Q: What does r2SCAN give for KH (space group Fm-3m)?
A: The atomic volume is 22.6 A^3/atom.
Experimentally, it has a volume of 23.15 Å³/atom (diffraction).

Task: estimate the r2SCAN result for MoMn4Ga (space group F-43m).
Answer: magnetization M 0.00 Bohr magnetons per atom